Simulation summary

We ran r2SCAN on TmBO3 in Cmcm and found that its volume is 10.4 Å³ per atom. Experimentally, TmBO3 (P63/mcm) has a volume of 10.88 Å³/atom (diffraction).

We ran PBEsol on TiN: the TiN(001) surface with 2 O and 1 H added, and 1 N removed, structure 9b306c and found that its energy from the start is -0.40 eV.

We ran r2SCAN+rVV10 on Li4UO5 (lithium uranium oxide) in I4/m and found that its magnetic moment is 0.00 μB per atom.

We ran r2SCAN+rVV10 on the (1 0 0) surface of La-In compound La4In in I4/m and found that its work function is 2.68 eV.

When PbCd2F6 (lead cadmium fluoride) in P-31m is calculated with HSE06, the computed least direct gap is 5.26 eV.

We ran r2SCAN+rVV10 on LiSbClF5 in P1 and found that its density is 3.61 g/cm³, its energy above competing phases is 33 meV/atom and its cohesive energy is 3.76 eV/atom.

When the (0001) surface of PtGaSi (platinum gallium silicide) in R-3m is calculated with PET-MAD, the transition-state energy for splitting H2 by a learned potential, which relaxed the structures is 0.92 eV and the energy of H2's fragments side by side by a learned potential, which relaxed the structures is 0.32 eV.

When the (1 1 0) surface of Eu-Cu compound EuCu in Pm-3m is calculated with RPBE, the barrier to splitting adsorbed NH3 in RPBE is 0.98 eV, the barrier to splitting gaseous NH3 in RPBE is 0.53 eV, the energy of NH3's fragments side by side in RPBE is -0.41 eV, the transition-state energy for splitting NH3 in RPBE is 0.53 eV and the adsorption energy of whole NH3 in RPBE is -0.45 eV.